GW (G0W0 from PBE) predicts that trigonal CaMg2As2 (P-3m1) has a theoretical electronic band gap of 2.11 eV. PET-OMAD-S (machine-learned potential) gives Ti6AlSiC4 (P-6m2) a mean atomic volume of 12.1 Å³ per atom. DFT-PBEsol predicts that orthorhombic LuGaPAs (Pmm2) (-0.8% biaxial strain in the (010) plane) (remark: doubtful: the gap is so narrow that the bands may be crossed or inverted) has a theoretical min. direct gap of 0.644 eV. DFT-PBEsol predicts that FeCoB (Ima2) (-1.5% biaxial strain in the (001) plane) has a magnetic moment of 0.94 μ_B/atom. MACE-MPA-0 (machine-learned potential) predicts that omeiite (OsAs2) (Pnnm) (+1% biaxial strain in the (010) plane) has a mean atomic volume of 17.4 Å³ per atom. As measured, unstrained OsAs2 (Pnnm) has a volume of 16.66 Å³/atom (298 K, diffraction). DFT-PBEsol gives orthorhombic potassium metaniobate (started as Pm) a theoretical electronic band gap of 1.95 eV. PET-MAD-S 1.6+D3(BJ) (machine-learned potential) gives orthorhombic ordered Ta0.5Nb0.5Sb (Imm2) (remark: without LO-TO splitting) a maximum zone-center phonon frequency (no LO-TO splitting) of 247 cm⁻¹. DFT-PBEsol gives monoclinic SrSnO2 (P21/m) (+1.5% shear strain between [001] and [010]) an electron effective mass of 0.94 mₑ. DFT-PBE gives rhombohedral KTiS2 (R-3m) (+3% biaxial strain in the (11-20) plane) a cell length c of 22.54 angstrom, a mass per unit volume of 2.836 g/cm3, a mean nearest-neighbour distance of 2.685 angstrom, a minimum first-shell distance around S of 2.523 angstrom, a longest S bond length in the first coordination shell of 2.576 angstrom and a strain perpendicular to the (11-20) plane of -1.408 %. DFT-PBEsol predicts that tetragonal ordered Sc0.75Al0.25N (P4/mmm) (+2.4% uniaxial strain along [110]) has a mean atomic volume of 10.7 Å³ per atom. DFT-PBE gives trigonal In3BP3Sb (P3m1) an electronic DOS in a window of about ±0.2 eV centered on the Fermi energy of 0.221 states/eV per atom. SevenNet-l3i5 (machine-learned potential) gives ScGa2AlN4 (P-42m) (remark: without LO-TO splitting) a maximum zone-center phonon frequency (no LO-TO splitting) of 690 cm⁻¹. GW (G0W0 from LDA) predicts that tetragonal PbTiO3 (P4mm) has a theoretical electronic band gap of 3.55 eV. DFT-r2SCAN predicts that rhombohedral aluminum(III) oxide (R3m) (-0.75% biaxial strain in the (0001) plane) has a mean atomic volume of 8.9 Å³ per atom. When unstrained Al2O3 (R-3c) is measured, the volume is 8.50 Å³/atom (diffraction). PET-OMat-S (machine-learned potential) gives tetragonal Be12V (I4/mmm) (+1% biaxial strain in the (001) plane, other dimensions held) an E(ε) − E(0) of 1.726 meV per atom and a half-trace of the in-plane stress tensor (compression negative) of 3.295 GPa. DFT-PBE predicts that monoclinic ordered Si0.5Ge0.5 (Cm) (+0.8% uniaxial strain along [010]) has a unit cell dimension a of 13.15 angstrom, a cell parameter along the b axis of 3.998 angstrom, a cell length c of 9.704 angstrom, a mass per unit volume of 3.769 g/cm3, a mean nearest-neighbour distance of 2.406 angstrom and a minimum first-shell distance around Ge of 2.430 angstrom. TPSS gives BaMgPt6O8 (Pm-3) (remark: doubtful) an electronic DOS in a window of about ±0.4 eV centered on the Fermi energy of 0.240 states/eV per atom. PBE+D3(BJ) gives TaW3S6Te2 (P3m1) a mean atomic volume of 19.0 Å³ per atom. DFT-PBE predicts that monoclinic ordered GaAs0.625Sb0.375 (Cm) has an enthalpy of formation of -0.26 eV per atom. HSEsol gives Sc2Ge2S5 (P-3m1) a theoretical electronic band gap of 1.32 eV. HSE06@PBE gives tetragonal Ca2SbTaO6 (I4/m) a theoretical min. direct gap of 2.820 eV. DFT-PBEsol predicts that tetragonal Hf2SnSiO8 (I-4m2) has an incompressibility of 208 GPa. vdW-DF-cx gives cubic double perovskite strontium nickel molybdate (at 4.5 GPa) a magnetic moment of 0.20 μ_B/atom. rSCAN gives L12 NiAu3 (remark: doubtful: it includes the strain energy of another functional's geometry) an enthalpy of formation of 0.15 eV per atom.